DFT results

crystal & space group & case & method & remark & result & measured \\
\hline
rutile SnO2 & P42/mnm & (101) surface, 10.8 Å film & HSE06@PBE & - & theoretical band-gap energy 1.99 eV & bulk SnO2 (rutile, P42/mnm): band gap = 3.7 eV (0 K) \\
Mo2Nb & Fmmm, #69 & (100) slab, 8.0 Å film & r²SCAN & - & work function φ 3.93 eV & - \\
zinc(II) oxide (ZnO) & - & (10-10) slab, 5.6 Å film & PBE+U & - & electron affinity 4.42 eV & electron affinity = 4.6 eV ((10-10) face) \\
MgZn4S4O & Imm2 & - & PBEsol & - & ΔH_f -1.10 eV per atom & - \\
SnCdSb2 & - & film, in (11-20) orientation,, about 7 Å thick (on the ordered crystal's own axes) & PBEsol & doubtful: the k-mesh, or the interpolation on it, may be too coarse & D(E) averaged from about 0.2 eV below to about 0.2 eV above E_F 0.552 states/eV per atom & - \\
ilmenite-type magnesium metastannate & - & (0001) slab, 18.8 Å film & revTPSS & - & theoretical band-gap energy 3.00 eV & MgSnO3 (phase not stated): optical gap = 3.38 eV (film, direct allowed, spray-deposited from 1:1 Mg:Sn solution, annealed at 500 C, Tauc plot) \\
TiGeSi & F222, #22 & (110) slab, 6.4 Å film & PBEsol & - & theoretical band-gap energy 0.00 eV & - \\
Zr2CN & P4/mmm, #123 & Hf_Zr (next to 6 C), 16.7% Hf & LDA & - & D(E) averaged from about 0.4 eV below to about 0.4 eV above E_F 0.258 states/eV per atom & - \\
NaLiNb2O6 & R3 & Zn substituting for Li, 1 in 4 & PET-OMat-S (machine-learned potential) & - & energy of substitution 2.07 eV & - \\
aluminium antimonide (AlSb) & - & (110) slab, 8.7 Å film & r²SCAN & - & theoretical minimum direct band gap 1.577 eV & AlSb (F-43m): smallest direct gap = 2.22 eV (single crystal, 300 K, p-type, electroreflectance) \\
Mo3SSe3Te2 & - & neutral Mo vacancy (next to 2 S, 2 Se and 2 Te) in a sheet, 27-atom cell & PBEsol & doubtful: the k-points may have missed a band edge, or a crossing of bands & ionisation energy 5.01 eV & - \\
WC-type MoN & P-6m2 & (11-20) surface, 8.5 Å film & PBEsol & - & work function φ 4.39 eV & MoN (phase not stated): work function = 5.33 eV (capacitor top electrode material) \\
CoMnLi2As2 & P-4m2, #115 & (001) slab, 6.2 Å film & LDA & doubtful & net magnetic moment μ 0.18 μB per atom & - \\
Al2AgCo & P4/mmm, #123 & (110) slab, 6.1 Å film & MACE-MPA-0 (machine-learned potential) & - & specific surface energy 1.34 J m-2 & - \\
CrVCSi & R3m, #160 & - & PBEsol & - & D(E) averaged from about 0.4 eV below to about 0.4 eV above E_F 0.953 states/eV per atom; spin polarisation of the electronic states near the Fermi level -2.54 %; largest atomic spin magnetic moment 0.267 μ_B & - \\
Al3CuNiPt & P4mm, #99 & neutral Al_Cu, 24-atom cell & r²SCAN & - & greatest distance moved by any host atom 0.227 Å & - \\